PET-OMAD-S (machine-learned potential) run on tetragonal Sc2Ag4MgAl (space group P4/nmm), superlattice period 2 + 2 finished: mean atomic volume = 18 Å³ per atom
DFT (PBE) run on orthorhombic CoPtPdNi (space group Pmmm) (remark: doubtful: it includes the strain energy of another functional's geometry) finished: ΔHf = 0.0 eV per atom
rev-vdW-DF2 run on hexagonal ZrN (space group P63/mmc) finished: mean atomic volume = 13 Å³ per atom [measured: ZrN (Fm-3m): volume 11.99 Å³/atom (diffraction)]
DFT-LDA run on trigonal Mn2CoNiSi2 (space group P-3m1), superlattice period 2 + 2 finished: density of states within about 0.4 eV of the Fermi energy = 0.812 states/eV per atom, spin polarisation near the Fermi level = -19.74 %, largest local spin magnetic moment μ_spin = 2.082 μ_B
PBE+D2 run on hexagonal NbMoS4 (space group P-6m2) finished: calculated energy gap = 0.0 eV
DFT (PBEsol) run on tetragonal ordered ZnS0.5Te0.5 (space group P-4m2) finished: crystal density = 5.185 g/cm3, average distance from each atom to its closest neighbor = 2.425 Å, lattice parameter a = 4.046 Å, cell length c = 5.681 Å, Te–neighbour distance averaged over the 4 closest atoms = 2.578 Å
PBE+D3 run on AlInGa2N2As2 (space group Pmm2), 1 + 1 superlattice finished: density of states within about 0.4 eV of the Fermi energy = 0.133 states/eV per atom
DFT (PBE) run on rock-salt CsCl finished: static dielectric constant κ = 6 [measured: CsCl (phase not stated): static permittivity 7.2 (single crystal, low frequency)]
HSE06 hybrid DFT run on HgGeSe2, two-dimensional crystal, double layer, interlayer rotation 180°, Se–Se eclipsed across the interface (remark: doubtful: the smearing may have much effect on the result) finished: calculated energy gap = 0.2 eV
MACE-MPA-0 (machine-learned potential) run on FePtNi2 (space group Pmm2) finished: mean atomic volume = 13 Å³ per atom
WC run on orthorhombic ordered PdGe0.5Si0.5 (space group Pmc21) finished: ΔHf = -0.5 eV per atom
PBE0@PBE run on Al2B2N2AsP (space group P3m1), 2 + 2 superlattice finished: calculated energy gap = 1.7 eV
MACE-MPA-0 (machine-learned potential) run on hexagonal ordered Ta0.5Nb0.5C (space group P-6m2) finished: arithmetic mean of the Voigt and Reuss shear moduli = 77.40 GPa, Young's modulus (Voigt–Reuss–Hill average) = 212.9 GPa, elastic stiffness constant C11 = 392.3 GPa, elastic stiffness constant C12 = 328.1 GPa, elastic stiffness constant C13 = 146.2 GPa, elastic stiffness constant C33 = 536.9 GPa
PBE+D3(BJ) run on SnS2, two-dimensional crystal, double layer, interlayer rotation 180°, S–S eclipsed across the interface finished: conduction band minimum below the vacuum level = 5.3 eV
GLLB-SC run on orthorhombic Zn2Cd2S2TeSe (space group Fmm2), superlattice period 1 + 1 finished: conduction-band effective mass = 0.14 m_e
PET-OMat-S (machine-learned potential) run on monoclinic Co2Ni2SiGe3 (space group Pm), superlattice period 1 + 1 finished: mean atomic volume = 13 Å³ per atom
optB88-vdW run on PbTl2GeTe2, two-dimensional crystal (remark: doubtful) finished: WF = 5.4 eV
r2SCAN+rVV10 run on MoSTe, two-dimensional crystal, bilayer, 180° twist, Te on top of Mo (remark: doubtful) finished: WF = 6.0 eV
HSE06 hybrid DFT run on GeBrI, two-dimensional crystal, bilayer, 180° twist, I on top of Br finished: calculated minimum direct energy gap = 3.082 eV
PBE+D3(BJ) run on ordered InSe0.5S0.5, two-dimensional crystal, parallel-stacked bilayer with S in the hollow position finished: interlayer binding energy of the bilayer = 0.296 J/m²
MACE-MPA-0 (machine-learned potential) run on rhombohedral MgSeO (space group R3m) finished: ΔHf = -1.3 eV per atom
DFT (PBEsol) run on half-Heusler MgCuSn finished: ΔHf = -0.2 eV per atom
DFT (PBE) run on Ag2InSn (space group P2/m), 1 + 1 superlattice finished: density of states within about 0.4 eV of the Fermi energy = 0.332 states/eV per atom
DFT (PBEsol) run on NaInSe2 (space group I-42d) finished: hole effective mass (harmonic mean over directions) = 0.469 m_e
MACE-MPA-0 (machine-learned potential) run on tetragonal SrBaHfSnO6 (space group P4mm), superlattice period 1 + 1 finished: ΔHf = -2.9 eV per atom
LDA+SOC run on monoclinic WMoP2As2 (space group Cm) finished: density of states within about 0.4 eV of the Fermi energy = 0.247 states/eV per atom
DFT-LDA run on PtSe2, two-dimensional crystal, two monolayers in the same orientation, selenium above platinum finished: calculated minimum direct energy gap = 1.067 eV
DFT-LDA run on cubic SrTiO3 (space group Pm-3m) finished: conduction-band effective mass = 0.54 m_e [measured: electron mass 1.5 mₑ (a cyclotron mass, at a low temperature, by quantum oscillations, on electron-doped single crystals)]
DFT (PBEsol) run on orthorhombic Ni2BC (space group Pbcm), superlattice period 2 + 2 finished: ΔHf = 0.2 eV per atom
DFT (PBEsol) run on tetragonal Mg2CdP2 (space group P-4m2) finished: mean atomic volume = 19 Å³ per atom
DFT (PBE) run on trigonal AlInGa2SbAs3 (space group P3m1), superlattice period 3 + 3 finished: mean atomic volume = 27 Å³ per atom
DFT-LDA run on monoclinic KTlPb2I6 (space group C2/m), superlattice period 2 + 2 finished: mean atomic volume = 38 Å³ per atom